Calculated properties

compound, space group, case, functional, result, expt.
trigonal Mg5HgSe2Te4, P3m1, -, GGA-PBE, D_calc 4.257 g/cm^3; mean distance to the closest neighbouring atom 2.711 Å; lattice constant a 4.512 Å; c-axis length 21.91 Å; average nearest-neighbor distance at the 4-coordinate Mg site 2.743 Å, -
orthorhombic AgIn, Imma, -, GGA-PBEsol, D_calc 9.119 g/cm^3; mean distance to the closest neighbouring atom 2.863 Å; lattice constant a 3.056 Å; b-axis length 4.805 Å; average nearest-neighbor distance at the 10-coordinate Ag site 2.958 Å, -
orthorhombic Mn2AlGa2, Cmmm, -, GGA-PBE, D_calc 6.352 g/cm^3; mean distance to the closest neighbouring atom 2.601 Å; c-axis length 2.752 Å; average nearest-neighbor distance at the 2-coordinate Ga site 2.531 Å, -
monoclinic Th2FeS5, C2/c, spins alternating (001) planes, GGA-PBEsol, D_calc 6.917 g/cm^3; mean distance to the closest neighbouring atom 2.568 Å, -
rhombohedral AgInO2, R3m, -, GGA-PBE, D_calc 7.196 g/cm^3; mean distance to the closest neighbouring atom 2.198 Å; lattice constant a 3.288 Å; c-axis length 18.83 Å; average nearest-neighbor distance at the 6-coordinate In site 2.217 Å, -
rhombohedral V2Re3CoGa2, R3m, -, GGA-PBEsol, D_calc 13.38 g/cm^3; mean distance to the closest neighbouring atom 2.539 Å; lattice constant a 4.231 Å; c-axis length 20.62 Å; average distance from the Re site to its first coordination shell 2.669 Å, -
tetragonal SnCdO2, P4mm, -, r2SCAN+D3(BJ), D_calc 6.541 g/cm^3; mean distance to the closest neighbouring atom 2.186 Å; lattice constant a 3.887 Å; c-axis length 4.421 Å; average nearest-neighbor distance at the 4-coordinate Cd site 2.233 Å, -
cubic Rb2KVF6, Fm-3m, -, GGA-PBEsol, D_calc 3.612 g/cm^3; mean distance to the closest neighbouring atom 2.227 Å; lattice constant a 8.835 Å; average nearest-neighbor distance at the 6-coordinate V site 1.931 Å, "density = 3.59 g/cm³ (elpasolite, powder), a = 8.855 Å"
trigonal TiMoN2, P-3m1, -, GGA-PBEsol, D_calc 7.434 g/cm^3; mean distance to the closest neighbouring atom 2.127 Å; lattice constant a 2.832 Å; c-axis length 5.528 Å; average nearest-neighbor distance at the 6-coordinate Ti site 2.113 Å, -
Laves phase RbBi2, -, -1% biaxial strain in the (001) plane, GGA-PBE, D_calc 7.308 g/cm^3; mean distance to the closest neighbouring atom 3.599 Å; shortest Rb–X distance (X in the first shell) 3.998 Å; first-shell Rb bond distance (max.) 4.205 Å; out-of-plane strain normal to (001) 1.847 %, -
rhombohedral B6N5As, R32, -, rev-vdW-DF2, D_calc 2.740 g/cm^3; mean distance to the closest neighbouring atom 1.514 Å; lattice constant a 4.622 Å; c-axis length 20.62 Å; average nearest-neighbor distance at the 3-coordinate As site 1.819 Å, -
CaMgZr2P4, P4/mmm, -, GGA-PBE, D_calc 3.901 g/cm^3; mean distance to the closest neighbouring atom 2.692 Å; lattice constant a 5.414 Å; c-axis length 5.385 Å; average nearest-neighbor distance at the 6-coordinate Zr site 2.702 Å, -
BaNbO3, P63/mmc, -, GGA-PBEsol, D_calc 6.454 g/cm^3; mean distance to the closest neighbouring atom 2.223 Å; lattice constant a 5.928 Å; c-axis length 9.409 Å; average nearest-neighbor distance at the 6-coordinate Nb site 2.050 Å, -
cubic PtGe, P213, -, GGA-PBE, D_calc 13.22 g/cm^3; mean distance to the closest neighbouring atom 2.595 Å; lattice constant a 5.123 Å; average nearest-neighbor distance at the 13-coordinate Pt site 2.994 Å, -
cubic La3InB, Pm-3m, -, GGA-PBE, D_calc 5.928 g/cm^3; mean distance to the closest neighbouring atom 2.889 Å; lattice constant a 5.336 Å; average nearest-neighbor distance at the 6-coordinate B site 2.668 Å, -
Al, Fm-3m, -, r²SCAN, D_calc 2.813 g/cm^3; mean distance to the closest neighbouring atom 2.824 Å; lattice constant a 3.994 Å; average nearest-neighbor distance at the 12-coordinate Al site 2.824 Å, "density = 2.7 g/cm³ (cast), a = 4.049 Å (fcc, powder XRD)"